Calculated properties

LiNbS<sub>3</sub> (space group R3c) by r2SCAN -> minimum optical phonon frequency ω<sub>min</sub> at the Γ point (imaginary modes negative) 85.23 cm^-1
Mg<sub>3</sub>RhCu<sub>2</sub> (space group P4/mmm) by r2SCAN+SOC -> DOS near E<sub>F</sub> (about ±0.2 eV) 0.317 states/eV per atom
SnCl<sub>2</sub> (space group C2/m) by rVV10 -> mean atomic volume 28 Å³/atom; vs lab value: SnCl2 (Pnma): volume 26.49 Å³/atom (diffraction)
WVN2 (space group P-6) by PET-MAD-S 1.6 (machine-learned potential) -> mean atomic volume 9 Å³/atom
Cu<sub>2</sub>GeS<sub>3</sub> (space group Cmc2<sub>1</sub>) by EV93 -> effective mass of electrons 0.18 m_e
Sn<sub>4</sub>ZrS<sub>5</sub>Se<sub>5</sub> (space group P3m1) by MS-PBEl (remark: doubtful: it includes the strain energy of another functional's geometry) -> formation energy -0.5 eV per atom
Be<sub>2</sub>Cd<sub>2</sub>HgS<sub>5</sub> (space group R3m) by PET-OMat-S+D3(BJ) (machine-learned potential) -> C<sub>44</sub> 16.81 GPa, polycrystalline Poisson's ratio ν (Hill average) 0.353, longitudinal wave speed c<sub>L</sub> in a polycrystal 4.374 km/s, aggregate shear-wave velocity V<sub>S</sub> 2.086 km/s, θ<sub>D</sub> from the mean sound velocity 255.5 K
Na<sub>6</sub>OTe<sub>2</sub> (space group P-3m1) by r2SCAN -> formation energy -1.2 eV per atom
half-Heusler HfIrSb (space group F-43m) by LDA -> formation energy -0.9 eV per atom
Cs<sub>2</sub>SnClBr<sub>5</sub> (space group I4mm), at the lattice parameters of Cs<sub>2</sub>GeClBr<sub>5</sub> by r2SCAN -> minimum optical phonon frequency ω<sub>min</sub> at the Γ point (imaginary modes negative) 36.63 cm^-1
Ga<sub>2</sub>AlB<sub>2</sub>P<sub>5</sub> (space group R3m) by HSE06 -> computed electronic band gap 1.4 eV
MoSi2-type Ti<sub>2</sub>Pd, -2.25% axial strain in the [100] direction by r2SCAN -> DOS near E<sub>F</sub> (about ±0.2 eV) 0.622 states/eV per atom, Fermi-surface average of v<sub>F</sub> 4.226 10⁵ m/s, elastic strain energy 4.074 meV/atom, longitudinal stress in uniaxial tension (+) or compression (−) -3.487 GPa
TiMoN2 (space group P312) by PET-OMat-S (machine-learned potential) (remark: without LO-TO splitting) -> top zone-centre optical mode 572 cm^-1
CaRh2GaSi (space group I4mm) by PBEsol -> C<sub>33</sub> 168.4 GPa, C<sub>44</sub> 54.76 GPa, direction-averaged Drude plasma frequency 4.588 eV, ħω_p,ab 4.126 eV, ω<sub>p</sub> ∥ c 5.394 eV, orientation-averaged ρλ product 14.06 10⁻¹⁶ Ω m²
L12-ordered Ni<sub>3</sub>Co, +2.4% (001) biaxial strain by MEAM (force field) -> mean atomic volume 11 Å³/atom
TaVN2 (space group Pmn21) by PET-MAD-S 1.6 (machine-learned potential) -> minimum optical phonon frequency ω<sub>min</sub> at the Γ point (imaginary modes negative) 114.5 cm^-1